Calculated properties

crystal	space group	case	measured	functional	heat of formation [eV/atom]
monoclinic Eu2Zn2As3	C2/m	-	-	DFT-PBE	-0.84
MnCoRhGa	F-43m	-	-	DFT-r2SCAN	-0.44
BaNiO3	Pnma	-	-	DFT-PBE	-1.69
triclinic K4V2O7	P1	-	-	DFT-r2SCAN	-2.47
tetragonal Cs2PtH4	P4_2/mnm	-	-	DFT-r2SCAN	-0.49
hexagonal LiSrP	P-6m2	-	-	LAK	-1.02
tetragonal LaAl4	I4/mmm	-	LaAl4 (β'): formation enthalpy -176 kJ/mol	DFT-r2SCAN	-0.38
tetragonal NaClO4	I4_1/a	-	NaClO4 (Cmcm): formation enthalpy -384.2 kJ/mol, or -0.6637 eV/atom (298 K)	DFT-HSE06	-0.52
cubic RhPt3Zn4	Im-3m	-	-	DFT-PBE	-0.52
rhombohedral Cu2ScS3	R3m	-	-	DFT-PBE	-0.93
Cs4Mn3V4O15	R-3	-	-	r2SCAN+U	-2.33
triclinic Cr3F8	P-1	-	-	r2SCAN+U	-2.93
cubic K2NiF6	Fm-3m	-	formation enthalpy -1963 kJ/mol (at 298 K, by solution calorimetry)	DFT-HSE06	-2.35
hexagonal CaZnSn	P6_3/mmc	-	-	DFT-r2SCAN	-0.57
TlSe-type KInS2	I4/mcm	-	-	r2SCAN+rVV10	-1.15
monoclinic La2Pd2Cu15	C2/m	-	-	DFT-r2SCAN	-0.15
rhombohedral Li3Ni5O8	R-3m	-	-	r2SCAN+U	-1.42
CsI	P-6m2	-	CsI (Pm-3m): formation enthalpy -337 kJ/mol (298 K)	DFT-PBE	-1.41
hexagonal KLiPt	P6_3/mmc	-	-	DFT-r2SCAN	-0.12
LiLu2O3(OH)	R3m	-	-	PBE0	-2.77
monoclinic K3PbF7	Cm	-	-	DFT-r2SCAN	-2.68
KSrTiNbO6	P4mm	-	-	DFT-r2SCAN	-3.11
Cs2AlH5	P4/mmm	-	-	DFT-r2SCAN	-0.32
hexagonal Cs2NaP	P6_3/mmc	-	-	DFT-r2SCAN	-0.36
rhombohedral Na2LiGdBr6	R3	-	-	r2SCAN+rVV10	-1.89
Hf2WRe3	P63/mmc	-	-	DFT-r2SCAN	-0.38
Li2MgO2	P-3m1	-	-	DFT-r2SCAN	-2.35
triclinic Fe2V2O7	P-1	-	-	DFT-r2SCAN	-2.18
monoclinic K2LiBO3	C2	-	-	DFT-PBE	-2.05
tetragonal SrPd2As2	I4/mmm	-	-	DFT-PBE	-0.77
triclinic NaMnSbO3	P-1	-	-	r2SCAN+U	-1.76
orthorhombic MoRuP	-	nonmagnetic calculation	-	DFT-r2SCAN	-0.55